β-cristobalite silicon(IV) oxide (#122) by PET-OMAD-S (machine-learned potential) → mean atomic volume 15.2 Å³ per atom [experiment: SiO2 (P3221): volume 13.03 Å³/atom (diffraction)]
tetragonal Li2CN2 (dilithium cyanamide) (#139), (001) plane strained biaxially by -1.5% by LDA → mean atomic volume 10.8 Å³ per atom [experiment: unstrained Li2CN2 (I4/mmm): volume 11.78 Å³/atom (diffraction)]
periclase (magnesium monoxide) by PET-OMAD-S (machine-learned potential) → mean atomic volume 9.4 Å³ per atom [experiment: volume 9.33 Å³/atom (diffraction)]
MgCN2 (R-3m) by PBE → mean atomic volume 11.2 Å³ per atom
trigonal Sc2AlN3 (#164) by PET-OMat-S (machine-learned potential) → mean atomic volume 10.5 Å³ per atom
rhombohedral Sc2GaAlN4 (#160) by TPSS → mean atomic volume 10.3 Å³ per atom
zinc-blende aluminium arsenide (#216), -1% strain applied along the [001] axis by PBE+D3 (remark: doubtful) → mean atomic volume 22.9 Å³ per atom [experiment: unstrained AlAs (F-43m): volume 22.67 Å³/atom (diffraction)]
rock-salt barium monosulfide by PBE+D3(BJ) → mean atomic volume 32.3 Å³ per atom [experiment: volume 32.58 Å³/atom (diffraction)]
tetragonal GaScIn2N4 (#119) by PBEsol → mean atomic volume 11.5 Å³ per atom
BP (Fm-3m) by GFN1-xTB (tight binding) → mean atomic volume 10.6 Å³ per atom [experiment: BP (F-43m): volume 11.77 Å³/atom (diffraction)]
MoP (P-6m2) by PBE → mean atomic volume 14.5 Å³ per atom [experiment: volume 14.35 Å³/atom (diffraction)]
trigonal SrZn2Sb2 (#164), (0001) plane strained biaxially by +4.5% by PET-OMAD-S (machine-learned potential) → mean atomic volume 27.6 Å³ per atom [experiment: unstrained SrZn2Sb2 (P-3m1): volume 27.06 Å³/atom (diffraction)]
OsAl2 (I4/mmm), +1% biaxial strain in the (110) plane by PBEsol → mean atomic volume 14.0 Å³ per atom
tetragonal SiSe2 (silicon(IV) selenide) (#92) by PET-OMAD-S (machine-learned potential) → mean atomic volume 25.2 Å³ per atom [experiment: SiSe2 (Ibam): volume 28.28 Å³/atom (diffraction)]
Pd (Fm-3m) by PBEsol → mean atomic volume 14.5 Å³ per atom [experiment: volume 14.75 Å³/atom (diffraction)]
half-Heusler HfPtGe by LDA → mean atomic volume 18.6 Å³ per atom
tetragonal Ti2RuCu (#123) by LDA → mean atomic volume 13.6 Å³ per atom
TiMoN (I41md) by PBEsol → mean atomic volume 11.8 Å³ per atom
orthorhombic OsC2 (#59) by PBEsol → mean atomic volume 10.8 Å³ per atom
tetragonal ZrSiSe (zirconium silicon selenide) (#129) by LDA → mean atomic volume 17.6 Å³ per atom [experiment: volume 18.30 Å³/atom (diffraction)]
wurtzite zinc monosulfide, (11-20) plane strained biaxially by -3% by PBEsol → mean atomic volume 18.6 Å³ per atom [experiment: unstrained ZnS (P63mc): volume 19.81 Å³/atom (diffraction)]
rhombohedral germanium(II) telluride, under 1.5 GPa by LDA → mean atomic volume 24.7 Å³ per atom [experiment: GeTe (Fm-3m) at ambient pressure: volume 27.16 Å³/atom (diffraction)]
zinc-blende ZnSe (F-43m) by PET-MAD-S 1.6 (machine-learned potential) → mean atomic volume 22.7 Å³ per atom [experiment: volume 22.76 Å³/atom (diffraction)]
trigonal NiAl2 (#164) by PBEsol → mean atomic volume 13.5 Å³ per atom